Compound & System & Method & Result & experiment \\
\hline
tetragonal CaTiO3 & - & r2SCAN+D3(BJ)-ATM & volume 11.1 Å³/atom & volume 11.76 Å³/atom (298 K, diffraction) \\
cubic GaSb & (110) surface plane, 17.6 Å thick film & PBE+rVV10L & ionization potential 4.47 eV & ionisation energy 4.76 eV (single crystal, (110) face, photoelectric threshold) \\